Simulation summary

## Co<sub>3</sub>Ir in Pmm2
DFT (PBE) results
V/N: 11.9 A^3/atom

## BaPbTi2O6 in P4/mmm, at 5 GPa
DFT (PBEsol) results
V/N: 12.0 A^3/atom

## tetradymite-type Sb2SeTe2 in R-3m, +2.25% biaxial strain in the (0001) plane
MACE-MPA-0+D3(BJ) (machine-learned potential) results
V/N: 30.1 A^3/atom
measured: unstrained Sb2SeTe2 (R-3m): volume = 30.32 Å³/atom (302 K, diffraction)

## PbSiGe<sub>2</sub> in P3m1, biaxially strained by -0.75% in the (0001) plane
PET-MAD-S 1.6 (machine-learned potential) results
V/N: 26.1 A^3/atom